First-principles data

We ran PBEsol on CuSbS<sub>2</sub>O<sub>8</sub> (#6) and found that its lattice constant a is 4.755 Å, its lattice constant b is 6.650 Å, its lattice constant c is 4.947 Å, its density is 4.055 g/cm³, its mean distance to the nearest neighbour is 1.578 Å and its β of the conventional cell is 98.82 °.
Experiment gives CdS (P63mc) a = 4.16, c = 6.756 Å (wurtzite) and a density of 4.82 g/cm³ (greenockite, hexagonal). We ran r2SCAN on wurtzite CdS and found that its lattice constant a is 4.168 Å, its lattice constant c is 6.773 Å, its density is 4.709 g/cm³ and its mean distance to the nearest neighbour is 2.547 Å.
In experiments on ZnTe (P63mc), a = 4.31, c = 7.09 Å (wurtzite, 298 K). In experiments on ZnTe (zincblende, F-43m), the density is 5.6 g/cm³ (300 K). We ran PBEsol on wurtzite ZnTe (P63mc) and found that its lattice constant a is 4.278 Å, its lattice constant c is 7.044 Å, its density is 5.741 g/cm³, its mean distance to the nearest neighbour is 2.626 Å, its shortest distance from Zn to its first shell of neighbours is 2.626 Å and its longest distance from Zn to its first shell of neighbours is 2.631 Å.
In the lab, unstrained SiO2 (low quartz (α-quartz), P3121) shows a = 4.913 Å. In the lab, unstrained SiO2 (α-quartz (low quartz), P3121) shows a density of 2.65 g/cm³. We ran PBEsol on α-quartz SiO2 (P3121) (-1% biaxial strain in the (0001) plane) and found that its lattice constant a is 4.909 Å, its lattice constant c is 5.464 Å, its density is 2.625 g/cm³, its mean distance to the nearest neighbour is 1.620 Å, its shortest distance from O to its first shell of neighbours is 1.620 Å and its longest distance from O to its first shell of neighbours is 1.625 Å.
When CoAgZn<sub>2</sub> (#123) ((001) in-plane biaxial strain of -1%) is calculated with PBE, the lattice constant a is 2.836 Å, the lattice constant c is 6.942 Å, the density is 8.852 g/cm³, the mean distance to the nearest neighbour is 2.577 Å, the shortest distance from Zn to its first shell of neighbours is 2.495 Å and the longest distance from Zn to its first shell of neighbours is 2.969 Å.
We ran PBE on a sheet of WSSe and found that its lattice constant a is 3.251 Å, its mean distance to the nearest neighbour is 2.465 Å, its height between the outermost atoms is 3.252 Å, its shortest distance from W to its first shell of neighbours is 2.427 Å and its longest distance from W to its first shell of neighbours is 2.542 Å.
Experimentally, unstrained GaAs (P63mc) has a = 3.989, c = 6.564 Å (powder). Experimentally, unstrained GaAs (cubic, F-43m) has a density of 5.31 g/cm³ (298 K). We ran LDA on wurtzite GaAs (#186) (-0.75% strain applied along the [11-20] axis) and found that its lattice constant a is 3.969 Å, its lattice constant c is 6.551 Å, its density is 5.403 g/cm³, its mean distance to the nearest neighbour is 2.430 Å, its shortest distance from As to its first shell of neighbours is 2.430 Å and its longest distance from As to its first shell of neighbours is 2.446 Å.
When ordered Hf<sub>0.5</sub>Ti<sub>0.5</sub>S<sub>2</sub> (#59) (5 GPa) is calculated with PBE, the lattice constant a is 4.220 Å, the lattice constant b is 4.271 Å, the lattice constant c is 12.30 Å, the density is 5.314 g/cm³, the mean distance to the nearest neighbour is 2.454 Å and the mean distance from the S site to its 2 nearest neighbours is 2.455 Å.
We ran LDA on CoPdTe<sub>4</sub> (#10) ((001) in-plane biaxial strain of -1.6%) and found that its lattice constant a is 5.056 Å, its lattice constant b is 3.775 Å, its lattice constant c is 6.864 Å, its density is 8.569 g/cm³, its mean distance to the nearest neighbour is 2.527 Å and its shortest distance from Co to its first shell of neighbours is 2.498 Å.
When GaY3N4 (P3m1) is calculated with PBE, the lattice constant a is 3.764 Å, the lattice constant c is 10.83 Å, the density is 4.902 g/cm³ and the mean distance to the nearest neighbour is 2.162 Å.
Measurements on Cd3TeO6 (P21/c) find a = 5.499, b = 5.639 Å (X-ray diffraction, on the paper's own axes). We ran PBEsol on Cd3TeO6 (P21/c) (+1.5% biaxial strain in the (010) plane) and found that its lattice constant a is 5.599 Å, its lattice constant b is 5.588 Å, its lattice constant c is 9.918 Å, its density is 7.269 g/cm³, its mean distance to the nearest neighbour is 2.034 Å and its shortest distance from O to its first shell of neighbours is 1.943 Å.
We ran PBEsol on RuCoAl<sub>2</sub> (#123) (9 GPa) and found that its lattice constant a is 2.870 Å, its lattice constant c is 5.729 Å, its density is 7.528 g/cm³, its mean distance to the nearest neighbour is 2.468 Å, its shortest distance from Al to its first shell of neighbours is 2.452 Å and its longest distance from Al to its first shell of neighbours is 2.976 Å.
When TaNb<sub>2</sub>P<sub>3</sub> (#139) is calculated with PBEsol, the lattice constant a is 3.549 Å, the lattice constant c is 15.11 Å, the density is 8.025 g/cm³, the mean distance to the nearest neighbour is 2.480 Å, the shortest distance from P to its first shell of neighbours is 2.472 Å and the longest distance from P to its first shell of neighbours is 2.600 Å.
Experiment gives unstrained CsLuS2 (P63/mmc) a = 3.98 Å. We ran PBEsol on CsLuS<sub>2</sub> (#194) ((0001) in-plane biaxial strain of -3%) and found that its lattice constant a is 3.834 Å, its lattice constant c is 16.04 Å, its density is 6.048 g/cm³, its mean distance to the nearest neighbour is 2.837 Å, its shortest distance from Cs to its first shell of neighbours is 3.363 Å and its longest distance from Cs to its first shell of neighbours is 3.363 Å.
When HgGeO3 (R32) ((0001) biaxial strain, ε = -2%) is calculated with PBEsol, the lattice constant a is 5.394 Å, the lattice constant c is 13.70 Å, the density is 9.276 g/cm³, the mean distance to the nearest neighbour is 1.978 Å, the shortest distance from Hg to its first shell of neighbours is 2.174 Å and the longest distance from Hg to its first shell of neighbours is 2.174 Å.
We ran PBEsol on Mn<sub>5</sub>FeGe<sub>2</sub> (#38) and found that its lattice constant a is 4.102 Å, its lattice constant b is 5.096 Å, its lattice constant c is 8.778 Å, its density is 8.612 g/cm³, its mean distance to the nearest neighbour is 2.469 Å and its shortest distance from Mn to its first shell of neighbours is 2.445 Å.
We ran PBE on Co9PrGe2 (No. 141) and found that its lattice constant a is 9.855 Å and its lattice constant c is 6.417 Å.
We ran PBEsol on Cs2CuScCl6 (P-3m1) (-1.5% biaxial strain in the (11-20) plane) and found that its lattice constant a is 7.157 Å, its lattice constant c is 5.857 Å, its density is 3.704 g/cm³, its mean distance to the nearest neighbour is 2.694 Å, its shortest distance from Sc to its first shell of neighbours is 2.469 Å and its longest distance from Sc to its first shell of neighbours is 2.476 Å.
In experiments on SnCN2H5I3 (Amm2), a = 6.329, b = 8.955, c = 8.946 Å (340 K, diffraction, on the paper's own axes). We ran r2SCAN on alpha-SnCN<sub>2</sub>H<sub>5</sub>I<sub>3</sub> (#38) and found that its lattice constant a is 6.460 Å, its lattice constant b is 9.036 Å, its lattice constant c is 8.925 Å, its density is 3.471 g/cm³, its mean distance to the nearest neighbour is 1.689 Å and its shortest distance from Sn to its first shell of neighbours is 2.966 Å.
We ran r2SCAN on Ag<sub>5</sub>CuSn<sub>2</sub> (#25) (-1.5% strain applied along the [100] axis) and found that its lattice constant a is 4.648 Å, its lattice constant b is 5.943 Å, its lattice constant c is 5.222 Å, its density is 9.675 g/cm³, its mean distance to the nearest neighbour is 2.873 Å and its shortest distance from Cu to its first shell of neighbours is 2.844 Å.
When NbWO4 (Cm) is calculated with PBE+D3(BJ), the lattice constant a is 9.972 Å, the lattice constant b is 2.890 Å, the lattice constant c is 5.028 Å, the density is 7.928 g/cm³, the mean distance to the nearest neighbour is 2.034 Å and the β of the conventional cell is 99.90 °.
When SrSnHfZrO6 (R3m) is calculated with PBE, the lattice constant a is 5.896 Å, the lattice constant c is 14.67 Å, the density is 6.452 g/cm³ and the mean distance to the nearest neighbour is 2.130 Å.
When LiMnRuO<sub>4</sub> (#74) is calculated with PBE+U, the lattice constant a is 5.895 Å, the lattice constant b is 5.949 Å and the lattice constant c is 8.920 Å.
When VSnPtSe<sub>6</sub> (#156) ((0001) in-plane biaxial strain of -1%) is calculated with rev-vdW-DF2, the lattice constant a is 3.683 Å, the lattice constant c is 17.12 Å, the density is 6.924 g/cm³, the mean distance to the nearest neighbour is 2.588 Å, the shortest distance from Pt to its first shell of neighbours is 2.512 Å and the longest distance from Pt to its first shell of neighbours is 2.522 Å.